Computed values

NbPdS2 in R-3m by DFT-r2SCAN => electronic DOS in a window of about ±0.2 eV centered on the Fermi energy 0.310 states/eV per atom, average band velocity magnitude at EF 4.673 10⁵ m/s, polarization-averaged intraband plasma energy 3.191 eV, intraband plasma frequency ωp (E ∥ ab) 3.669 eV, orientationally averaged ρλ figure of merit 26.01 10⁻¹⁶ Ω m², basal-plane resistivity scaling figure of merit (ρ0λ) 19.91 10⁻¹⁶ Ω m²
YCuZn in C2/m by DFT-PBEsol => electronic DOS in a window of about ±0.2 eV centered on the Fermi energy 0.659 states/eV per atom, polycrystalline shear modulus in the Voigt-Reuss-Hill approximation 26.33 GPa, Hill Young's modulus EH 71.71 GPa, polarization-averaged intraband plasma energy 4.128 eV, orientationally averaged ρλ figure of merit 13.63 10⁻¹⁶ Ω m², Poisson's ratio (Voigt–Reuss–Hill average) 0.362
BaLu2Se3 in P-3m1 by OFR2 => electronic DOS in a window of about ±0.2 eV centered on the Fermi energy 0.416 states/eV per atom
Sc2TiGaC in P4/mmm by WC => electronic DOS in a window of about ±0.2 eV centered on the Fermi energy 0.484 states/eV per atom
GaZn2Ge in R3m, cell parameters taken from GaAl2Ge by r2SCAN+SOC => electronic DOS in a window of about ±0.2 eV centered on the Fermi energy 0.383 states/eV per atom, average band velocity magnitude at EF 10.94 10⁵ m/s
ZrCuAl in P6_3/mmc by DFT-r2SCAN => electronic DOS in a window of about ±0.2 eV centered on the Fermi energy 0.747 states/eV per atom, polarization-averaged intraband plasma energy 3.832 eV, intraband plasma frequency ωp (E ∥ ab) 3.643 eV, intraband plasma energy for polarisation parallel to the c axis 4.185 eV, orientationally averaged ρλ figure of merit 13.67 10⁻¹⁶ Ω m², basal-plane resistivity scaling figure of merit (ρ0λ) 15.72 10⁻¹⁶ Ω m²
Ta2Si3C5 in P3m1, -1.5% uniaxial strain along [0001] by rSCAN => electronic DOS in a window of about ±0.2 eV centered on the Fermi energy 0.268 states/eV per atom
ZrTiZn in I4mm by HISS+SOC => electronic DOS in a window of about ±0.2 eV centered on the Fermi energy 0.568 states/eV per atom, average band velocity magnitude at EF 4.230 10⁵ m/s
Ni3Ga in Pm-3m by PBEsol+SOC => electronic DOS in a window of about ±0.2 eV centered on the Fermi energy 0.958 states/eV per atom, largest local spin magnetic moment μ_spin 0.257 μB, maximum absolute m_orb over all atomic sites 0.018 μB
α-Ta, -1% axial strain in the [001] direction by BEEF-vdW => electronic DOS in a window of about ±0.2 eV centered on the Fermi energy 1.384 states/eV per atom, average band velocity magnitude at EF 5.727 10⁵ m/s, polarization-averaged intraband plasma energy 8.603 eV, intraband plasma frequency ωp (E ∥ ab) 8.545 eV, intraband plasma energy for polarisation parallel to the c axis 8.718 eV, orientationally averaged ρλ figure of merit 4.346 10⁻¹⁶ Ω m² [measured: unstrained Ta (Im-3m): plasma energy 6.2 eV, plasma energy 7.2 eV (295 K, Drude fit)]
Pd4CuGaP in P4/mmm by r2SCAN+D3(BJ) => electronic DOS in a window of about ±0.2 eV centered on the Fermi energy 0.426 states/eV per atom
SnCuGe in F-43m by HISS (remark: doubtful) => electronic DOS in a window of about ±0.2 eV centered on the Fermi energy 0.440 states/eV per atom, average band velocity magnitude at EF 11.28 10⁵ m/s
Rh2IrSb in I4/mmm by WC => electronic DOS in a window of about ±0.2 eV centered on the Fermi energy 1.354 states/eV per atom, average band velocity magnitude at EF 2.432 10⁵ m/s
CuIn2 in Fm-3m by MS2 => electronic DOS in a window of about ±0.2 eV centered on the Fermi energy 0.318 states/eV per atom, average band velocity magnitude at EF 12.93 10⁵ m/s
SrAg2PbS4 in I-42m by DFT-HSE06 => electronic DOS in a window of about ±0.2 eV centered on the Fermi energy 0.486 states/eV per atom
BaCoNiSb2 in I-4m2 by DFT-HSE06 (remark: doubtful: it relaxed to a cell whose proportions differ from the given one's by over 8%) => electronic DOS in a window of about ±0.2 eV centered on the Fermi energy 0.316 states/eV per atom, near-EF spin polarization -10.25 %, largest local spin magnetic moment μ_spin 1.964 μB
YAu2Si2 in I4/mmm by DFT-HSE06 => electronic DOS in a window of about ±0.2 eV centered on the Fermi energy 0.180 states/eV per atom
WTiSi3C5 in P3m1, -0.8% axial strain in the [11-20] direction by SCAN+rVV10 (remark: doubtful: the cells may differ in a second way, such as a distortion that only some of them made, so their differences needn't come from the stated change) => electronic DOS in a window of about ±0.2 eV centered on the Fermi energy 0.236 states/eV per atom, E_strained − E_unstrained -1.118 meV/atom, longitudinal stress in uniaxial tension (+) or compression (−) -1.199 GPa
BaCu2Al in R-3m, +1.5% axial strain in the [0001] direction by DFT (LDA) => electronic DOS in a window of about ±0.2 eV centered on the Fermi energy 0.504 states/eV per atom, average band velocity magnitude at EF 5.758 10⁵ m/s, E_strained − E_unstrained 1.150 meV/atom, longitudinal stress in uniaxial tension (+) or compression (−) 1.272 GPa
RbZnBi in P-6m2 by DFT (LDA) => electronic DOS in a window of about ±0.2 eV centered on the Fermi energy 0.052 states/eV per atom
Nb3Zn2In in P4/mmm by DFT (LDA) => electronic DOS in a window of about ±0.2 eV centered on the Fermi energy 0.513 states/eV per atom
L12 AlCu3 in Pm-3m by optB88-vdW => electronic DOS in a window of about ±0.2 eV centered on the Fermi energy 0.296 states/eV per atom, average band velocity magnitude at EF 10.98 10⁵ m/s
BaPdCdGa in R3m by DFT-r2SCAN => electronic DOS in a window of about ±0.2 eV centered on the Fermi energy 0.574 states/eV per atom, average band velocity magnitude at EF 5.088 10⁵ m/s
TiWAu in P-3m1 by DFT (LDA) => electronic DOS in a window of about ±0.2 eV centered on the Fermi energy 0.862 states/eV per atom
HfScCu in I4mm, cell parameters taken from HfTiCu by TM => electronic DOS in a window of about ±0.2 eV centered on the Fermi energy 1.287 states/eV per atom, average band velocity magnitude at EF 2.203 10⁵ m/s
Cu3AsTe2Se2 in C2, +2% uniaxial strain along [001] by TASK => electronic DOS in a window of about ±0.2 eV centered on the Fermi energy 0.255 states/eV per atom
YIr2Zn in R3m by optB86b-vdW => electronic DOS in a window of about ±0.2 eV centered on the Fermi energy 0.670 states/eV per atom, average band velocity magnitude at EF 3.179 10⁵ m/s
Ta4W in R-3m by DFT-r2SCAN => electronic DOS in a window of about ±0.2 eV centered on the Fermi energy 1.021 states/eV per atom
Mg2GaSn in I4/mmm by DFT-HSE06 => electronic DOS in a window of about ±0.2 eV centered on the Fermi energy 0.386 states/eV per atom, average band velocity magnitude at EF 13.52 10⁵ m/s, polycrystalline shear modulus in the Voigt-Reuss-Hill approximation 12.98 GPa, Hill Young's modulus EH 35.71 GPa, second-order elastic constant C11 59.13 GPa, second-order elastic constant C12 42.82 GPa
Y3Fe2Zn in P4/mmm by DFT-HSE06 => electronic DOS in a window of about ±0.2 eV centered on the Fermi energy 0.495 states/eV per atom, near-EF spin polarization -2.99 %, largest local spin magnetic moment μ_spin 3.408 μB
BaCa2Zn2 in Cmmm by SOGGA => electronic DOS in a window of about ±0.2 eV centered on the Fermi energy 0.963 states/eV per atom
NiCuAl2 in P3m1 by DFT-PBEsol => electronic DOS in a window of about ±0.2 eV centered on the Fermi energy 0.417 states/eV per atom, average band velocity magnitude at EF 5.560 10⁵ m/s, polycrystalline shear modulus in the Voigt-Reuss-Hill approximation 47.13 GPa, Hill Young's modulus EH 125.5 GPa, second-order elastic constant C11 177.7 GPa, second-order elastic constant C12 92.07 GPa